First-principles data

| Compound | Space group | System | Method | Remark | Result | measured |
|---|---|---|---|---|---|---|
| BaSrHf2O6 | No. 123 | (100) plane strained biaxially by +1% | PET-OMat-S (machine-learned potential) | - | E_strain 3.165 meV per atom; half-trace of the in-plane stress tensor (compression negative) 3.409 GPa | - |
| talmessite (Ca2MgH4As2O10) | - | - | r²SCAN | doubtful: it includes the strain energy of another functional's geometry | E_f -2.0 eV atom⁻¹ | - |
| Sn2C5Si | No. 160 | - | SCAN | - | density of states within about 0.2 eV of the Fermi energy 0.058 states/eV per atom | - |
| Ge2Ga2S5 | No. 164 | - | SCAN | doubtful: it includes the strain energy of another functional's geometry | E_f -0.4 eV atom⁻¹ | - |
| Ge2N2O | No. 36 | - | MACE-MPA-0 (machine-learned potential) | - | volume per atom 14 A^3/atom | volume = 13.68 Å³/atom (diffraction) |
| Ge2SiC | No. 115 | under biaxial strain of +2% in the (100) plane, other dimensions fixed | GGA-PBEsol | - | density of states within about 0.2 eV of the Fermi energy 0.089 states/eV per atom; E_strain 10.73 meV per atom; half-trace of the in-plane stress tensor (compression negative) 5.170 GPa | - |
| CdZn3S3Se | No. 160 | - | r²SCAN | - | hole conductivity effective mass (directional harmonic mean) 0.384 mₑ | - |
| cubic perovskite BaTiO3 | - | - | PET-MAD-S 1.6 (machine-learned potential) | - | bulk modulus B0 169 GPa | bulk modulus = 200 GPa (cubic perovskite) |
| HfSSe | No. 156 | - | rev-vdW-DF2 | without LO-TO splitting | highest optical phonon frequency at Γ 301 1/cm | - |
| 3C-SiC | - | - | B3LYP | - | computed band-gap energy 3.0 eV | band gap = 2.2 eV (β (cubic, diamond-type)) |
| Ga3Al3P4As2 | No. 25 | under uniaxial strain of +2% in the [010] direction, other dimensions fixed | GGA-PBEsol | - | E_strain 3.868 meV per atom; stress along the uniaxial loading direction (positive for tension) 2.870 GPa | - |
| CsRbI8 | Pc | - | GGA-PBE | doubtful | conduction-band effective mass 1.26 mₑ | - |
| Bi2Se3 | - | nanosheet | LDA | - | EA 5.3 eV | - |
| GaAlP2 | No. 115 | - | GFN1-xTB (tight binding) | - | C44 46.06 GPa | - |
| Ga4Al2Sb2PN3 | Pm | +2.4% uniaxial strain along [001], other dimensions held | GGA-PBEsol | - | computed band-gap energy 0.0 eV | - |
| Cs2OsBr6 | No. 225 | - | GGA-PBEsol | - | net magnetic moment μ 0.2 Bohr magnetons per atom | - |
| Pb2ZrTiO6 | No. 107 | - | GGA-PBEsol | - | volume per atom 13 A^3/atom | - |
| Ta2W3MoN6 | No. 156 | (11-20) plane strained biaxially by +2% | r2SCAN+rVV10 | - | density of states within about 0.4 eV of the Fermi energy 0.597 states/eV per atom | - |
| Re2S3Se | No. 156 | - | PBE+D3(BJ) | - | density of states within about 0.2 eV of the Fermi energy 0.791 states/eV per atom; Hill shear modulus 30.08 GPa; Young's modulus E in the Hill approximation 75.14 GPa; C11 104.9 GPa; C12 15.26 GPa; C13 33.92 GPa | - |
| high quartz (SiO2) | - | (0001) plane strained biaxially by +2% | GGA-PBEsol | - | computed band-gap energy 5.5 eV | unstrained SiO2 (α-quartz, P3121): band gap = 8.9 eV |
| Ga3AlPAs3 | Cm | +2.4% biaxial strain in the (010) plane, other dimensions held | SevenNet-l3i5+D3(BJ) (machine-learned potential) | - | E_strain 12.54 meV per atom; half-trace of the in-plane stress tensor (compression negative) 3.622 GPa | - |
| TaVS5 | Pm | - | LDA | - | volume per atom 19 A^3/atom | - |
| MnIrNiIn | No. 216 | - | GGA-PBE | - | net magnetic moment μ 1.1 Bohr magnetons per atom | - |
| TaSi | No. 62 | - | GGA-PBEsol | - | density of states within about 0.2 eV of the Fermi energy 0.527 states/eV per atom | - |